DFT results

| compound | space group | system | method | remark | result | measured |
|---|---|---|---|---|---|---|
| TaPtCu4 | F-43m | - | SevenNet-l3i5 (machine-learned potential) | - | lowest zone-centre optic mode frequency (negative when imaginary) 39.89 1/cm | - |
| CaLaZn | Cm | - | DFT-r2SCAN | - | lattice parameter a 5.178 Å; lattice parameter b 5.177 Å; unit cell dimension c 7.332 Å; ρ_calc 4.413 g/cm³; average nearest-neighbor distance ⟨d_NN⟩ 3.169 Å; mean interatomic distance between lanthanum and its 4 nearest neighbouring atoms 3.184 Å | - |
| BaLaCu2Zn2 | P-3m1 | - | DFT-HSE06 | - | E_f -0.20 eV per atom | - |
| Sr2VWO6 | Fm-3m, cubic | - | HISS | not the ground state; doubtful: the cell isn't fully relaxed | cell volume per atom 12.2 Å^3/atom | - |
| ordered Y2NBr2.5Cl0.5 | Cm, monoclinic | - | DFT-r2SCAN | - | static dielectric constant ε_0 8.1 | - |
| perovskite lanthanum lutetium oxide | - | - | HSEsol | - | calculated minimum direct band gap 6.246 eV | optical gap = 5.6 eV (perovskite) |
| InAl2As3 | Imm2, orthorhombic | under biaxial strain of -3.6% in the (001) plane | PET-MAD-S 1.6 (machine-learned potential) | - | elastic strain energy 19.95 meV atom⁻¹; mean in-plane normal stress in the tension-positive convention -3.783 GPa | - |
| Pt10GaSn | P-1 | - | DFT-PBEsol | - | E_f -0.24 eV per atom | - |
| lithium oxide (Li2O) | Fm-3m, cubic | ε_[001] = +1%, uniaxial | PBEsol+D3(BJ) | - | cell volume per atom 7.8 Å^3/atom | unstrained Li2O (Fm-3m): volume = 8.19 Å³/atom (diffraction) |
| AlAsSiS | P3m1, trigonal | - | GAM | doubtful: it includes the strain energy of another functional's geometry | E_f -0.15 eV per atom | - |
| Sn7STe6 | R-3m, rhombohedral | - | MACE-MPA-0 (machine-learned potential) | - | G_Hill 20.38 GPa; E_VRH 52.18 GPa; elastic stiffness constant C11 65.57 GPa; elastic stiffness constant C12 23.16 GPa; elastic stiffness constant C13 31.18 GPa; elastic stiffness constant C33 54.38 GPa | - |
| CdSnAsSb | Cm | - | DFT-PBEsol | - | density of electronic states g(E) within roughly 0.4 eV on either side of the Fermi level 0.111 states/eV per atom | - |
| NaLaIn2I6 | R3, rhombohedral | - | DD-RSH-CAM | - | calculated minimum direct band gap 4.132 eV | - |
| SrCaSbI | R3m, rhombohedral | - | PET-OMAD-S (machine-learned potential) | - | E_f -1.37 eV per atom | - |
| AlInSbBi | Pmm2 | -2.4% biaxial strain in the (010) plane | DFT-r2SCAN | - | cell volume per atom 32.6 Å^3/atom | - |
| NbW2Mo9 | Immm | +1.5% biaxial strain in the (010) plane, other dimensions held | r²SCAN+SOC | - | density of electronic states g(E) within roughly 0.4 eV on either side of the Fermi level 0.540 states/eV per atom; elastic strain energy 13.43 meV atom⁻¹; mean in-plane normal stress in the tension-positive convention 8.672 GPa | - |
| Cs4GaI5 | I4, tetragonal | - | SCAN | doubtful | effective mass of electrons 0.77 m0 | - |
| Ta2NbSb | Ama2, orthorhombic | - | DFT-r2SCAN | - | intrinsic resistivity at 300 K 65.3 μΩ-cm | - |
| SrGa3Al | I4mm, tetragonal | - | OFR2 | - | cell volume per atom 20.8 Å^3/atom | - |
| rock-salt TiC | Fm-3m | +1.5% uniaxial strain along [110], other dimensions held | MEAM (force field) | - | lowest zone-centre optic mode frequency (negative when imaginary) 685.7 1/cm | - |
| VPt | P4/mmm, tetragonal | ε_[001] = -2%, uniaxial | DFT-HSE06 | - | calculated band gap 0.00 eV | - |
| Ti2Rh6B | Fm-3m, cubic | - | DFT (LDA) | - | E_f -0.71 eV per atom | - |
| Ba2LaBiO6 | Fm-3m, cubic | - | DFT-PBEsol | - | G_Hill 34.13 GPa; E_VRH 93.29 GPa; elastic stiffness constant C11 231.7 GPa; elastic stiffness constant C12 59.26 GPa; elastic stiffness constant C44 16.23 GPa | - |
| CuCNTe | R3m, rhombohedral | - | EV93 | - | harmonic mean of the directional hole effective masses 0.373 m0 | - |